crystal	symmetry	case	theory	remark	result	experiment
TiVSi	P4/nmm, no. 129	uniaxial strain ε = -2% along [100]	AM05	-	calculated band gap 0.00 eV	-
chalcopyrite copper aluminium diselenide	-	uniaxial strain ε = +2.25% along [110]	r²SCAN	-	volume 21.8 Å³/atom	unstrained CuAlSe2 (I-42d): volume 21.54 Å³/atom (diffraction)
LiTaSe₃	R3c, no. 161	-	EV93	-	hole mass (harmonic mean over directions) 0.534 m_e	-
In₆As₅Sb	Pmm2, no. 25	-	r²SCAN	-	formation energy -0.36 eV/atom	-
K₂CaCdBiSb	I2₁2₁2₁, no. 24	-	r²SCAN	-	mean electron effective mass 0.11 m_e	-
Cu₂ZnCdV₂O₈	C2/m, no. 12	-	r2SCAN-L	-	volume 11.9 Å³/atom	-
InGa₄Al₂P₇	R3m, no. 160	-	PBE0+SOC	-	calculated smallest direct gap 2.842 eV	-
Cu₂TlBSe₄	I4̄, no. 82	-	HSE06	-	calculated band gap 1.02 eV	-
KNaS	P4/nmm, no. 129	-	revPBE0	-	calculated smallest direct gap 4.245 eV; shear modulus (Hill average) 12.41 GPa; Young's modulus (Hill average) 31.31 GPa; Poisson's ratio (Hill average) 0.261; longitudinal speed of sound in a polycrystal 4.635 km/s; transverse speed of sound in a polycrystal 2.636 km/s	-
fcc gold	-	ε_biax = +1.5% in the (111) plane	PBEsol	-	phonon-limited resistivity at 300 K 2.5 μΩ cm	unstrained Au (Fm-3m): resistivity 2.4 μΩ cm (bulk value)
Au₅Al₃	P4/mmm, no. 123	-	r2SCAN+D3(BJ)	-	density of states within about 0.2 eV of the Fermi level 0.247 states/eV per atom	-
Li3TaO4	C2/m	-2% biaxial strain in the (001) plane	PBEsol	-	lowest optical phonon at the zone centre (negative if imaginary) 119.1 cm⁻¹; mean electronic relative permittivity 4.067; long-wavelength refractive index (mean over directions) 2.017	-
half-Heusler MgPtSn	-	-	WC	-	volume 21.1 Å³/atom	-
Li₃BrCl₂	Imm2, no. 44	-	HSE06	-	calculated band gap 6.33 eV	-
Mg₄STe₃	Cm, no. 8	ε_biax = +1% in the (001) plane	rMS-RPBEl	-	volume 32.0 Å³/atom	-
W2IrPt	P4/mmm	-	WC	doubtful: it includes the strain energy of another functional's geometry	energy relative to the Pmm2 structure 45.64 meV/atom	-
PbGe₃Si₂N₈	R3̄m, no. 166	-	PET-OMat-S (machine-learned potential)	-	elastic constant C44 141.0 GPa; Poisson's ratio (Hill average) 0.203; longitudinal speed of sound in a polycrystal 7.798 km/s; transverse speed of sound in a polycrystal 4.762 km/s; elastic Debye temperature 714.7 K	-
PdPt₃B₂	Pm, no. 6	-	r²SCAN	-	volume 13.0 Å³/atom	-
tetragonal TiIr	-	-	PBEsol	-	elastic constant C13 186.2 GPa; elastic constant C33 373.7 GPa; elastic constant C44 82.77 GPa; Poisson's ratio (Hill average) 0.339; longitudinal speed of sound in a polycrystal 5.205 km/s; transverse speed of sound in a polycrystal 2.569 km/s	-
Sr₂PdPt	R3m, no. 160	-	r²SCAN	-	lowest optical phonon at the zone centre (negative if imaginary) 75.10 cm⁻¹	-
HfZrNi₄B₄	Cmmm, no. 65	+2.4% shear deformation between [001] and [010]	PET-MAD-S 1.6 (machine-learned potential)	without LO-TO splitting	highest zone-center phonon frequency 553 cm-1	-
Ti₄RhPd	P4/mmm, no. 123	under biaxial strain of -3% in the (001) plane, other dimensions fixed	r²SCAN	-	mean distance to the nearest neighbour 2.659 Å; shortest distance from Pd to its first shell of neighbours 2.686 Å; longest distance from Pd to its first shell of neighbours 3.391 Å	-
BaSbSi	P6̄m2, no. 187	-	PBEsol	-	resistivity times mean free path, ρλ (in the basal plane) 13.51 10⁻¹⁶ Ω m²; resistivity times mean free path, ρλ (along c) 21.65 10⁻¹⁶ Ω m²	-
Zr₂PtS₆	P3̄m1, no. 164	-	rVV10	-	elastic constant C13 15.37 GPa; elastic constant C33 42.19 GPa; elastic constant C44 13.03 GPa; Poisson's ratio (Hill average) 0.237	-